chalcopyrite CdGeAs2 (I-42d); DFT (PBEsol); bulk modulus B0: 62 GPa; vs expt.: bulk modulus = 69.9 GPa (from the measured elastic constants of Hailing et al. 1982)
beta1-AlCu3 (Fm-3m), (110)-oriented surface, 6.2 Å slab; DFT (PBE); surface energy per unit area: 1.4 J/m²
HfNCl (R-3m), sheet, 2 layers; r2SCAN+rVV10; VBM depth below vacuum: 6.9 eV
GeSb2Se4 (R3m), As substitutional on Se (next to 3 Ge), substituted fraction x = 1/16; rev-vdW-DF2; unit-cell parameter a: 4.010 Å; lattice parameter c: 38.55 Å; average distance from the dopant site to its 3 nearest neighbors: 2.618 Å; ΔV/V (per-atom volumes): -1.574 %